L10 NiZn (P4/mmm) by PET-OMAD-S (machine-learned potential) → G_Hill 74.57 GPa, aggregate Young's modulus Y (VRH) 193.8 GPa, C11 252.7 GPa, C12 95.46 GPa, C13 137.9 GPa, C33 199.4 GPa
Mg7ZnSe8 (Cmmm) by DFT-PBEsol → G_Hill 43.13 GPa, aggregate Young's modulus Y (VRH) 106.6 GPa, polycrystalline Poisson's ratio ν (Hill average) 0.235, longitudinal acoustic velocity (polycrystalline average) 5.262 km s⁻¹, speed of sound (shear waves, polycrystal) 3.096 km s⁻¹
gallium antimonide (F-43m), using the InSb cell parameters by PET-OMat-S (machine-learned potential) → G_Hill 20.76 GPa, aggregate Young's modulus Y (VRH) 43.39 GPa, C11 37.85 GPa, C12 4.92 GPa, C44 24.24 GPa, polycrystalline Poisson's ratio ν (Hill average) 0.045; vs measured: unstrained GaSb (phase not stated): shear modulus 34.2 GPa (isotropic average); unstrained GaSb (sphalerite, F-43m): Young's modulus 76 GPa, Poisson's ratio 0.3
Si3Ge5 (P-43m) by DFT-PBE → G_Hill 54.12 GPa, aggregate Young's modulus Y (VRH) 129.4 GPa, C11 125.5 GPa, C12 43.73 GPa, C44 65.32 GPa
PbSi2N4 (Cc) by MACE-MPA-0 (machine-learned potential) → G_Hill 62.13 GPa, aggregate Young's modulus Y (VRH) 165.2 GPa
PTaF8 (Cmmm) by PBE+D3(BJ) → G_Hill 6.49 GPa, aggregate Young's modulus Y (VRH) 16.65 GPa
HfTi3Si8 (Imm2) by MACE-MPA-0 (machine-learned potential) → G_Hill 104.0 GPa, aggregate Young's modulus Y (VRH) 253.9 GPa
BiSbSTe2 (R3m) by DFT (LDA) → G_Hill 29.29 GPa, aggregate Young's modulus Y (VRH) 73.81 GPa, C11 94.88 GPa, C12 29.19 GPa, C13 37.46 GPa
rock-salt lanthanum nitride (Fm-3m) by DFT-PBE → G_Hill 67.51 GPa, aggregate Young's modulus Y (VRH) 171.2 GPa, C11 205.4 GPa, C12 81.58 GPa, C44 71.51 GPa, polycrystalline Poisson's ratio ν (Hill average) 0.268
BiSbSe3 (R3m) by PBE+D3(BJ) → G_Hill 25.38 GPa, aggregate Young's modulus Y (VRH) 63.00 GPa, C11 90.03 GPa, C12 24.50 GPa, C13 25.69 GPa, C33 48.37 GPa
wurtzite SiGe (P63mc) by GFN1-xTB (tight binding) → G_Hill 38.13 GPa, aggregate Young's modulus Y (VRH) 97.93 GPa, energy difference ΔE with respect to the R3 phase -119.1 meV per atom, polycrystalline Poisson's ratio ν (Hill average) 0.284, calculated Vickers hardness (empirical relation) 5.757 GPa
ZrPtS2Te2 (Cm) by PET-MAD-S 1.6 (machine-learned potential) → G_Hill 16.89 GPa, aggregate Young's modulus Y (VRH) 44.06 GPa
HgBe3S4 (Cm) by SevenNet-0 (machine-learned potential) → G_Hill 31.03 GPa, aggregate Young's modulus Y (VRH) 80.70 GPa
Bi4AsO4I (C2/m) by SevenNet-0 (machine-learned potential) → G_Hill 25.35 GPa, aggregate Young's modulus Y (VRH) 63.01 GPa, polycrystalline Poisson's ratio ν (Hill average) 0.243, longitudinal acoustic velocity (polycrystalline average) 2.896 km s⁻¹, speed of sound (shear waves, polycrystal) 1.688 km s⁻¹, Debye temperature from elastic wave velocities 203.5 K
cobalt (Fd-3m) by MEAM (force field) → G_Hill 88.23 GPa, aggregate Young's modulus Y (VRH) 227.8 GPa, C11 280.6 GPa, C12 131.9 GPa, C44 98.89 GPa, polycrystalline Poisson's ratio ν (Hill average) 0.291; vs measured: Co (P63/mmc): shear modulus 76.5 GPa, Young's modulus 207 GPa (298 K), Poisson's ratio 0.32 (single crystal, Voigt-Reuss average of measured single-crystal constants)
Pd3Ni3Zn2N2 (P4mm) by MACE-MPA-0 (machine-learned potential) → G_Hill 52.46 GPa, aggregate Young's modulus Y (VRH) 142.8 GPa, C11 276.5 GPa, C12 118.0 GPa, C13 122.2 GPa, C33 261.5 GPa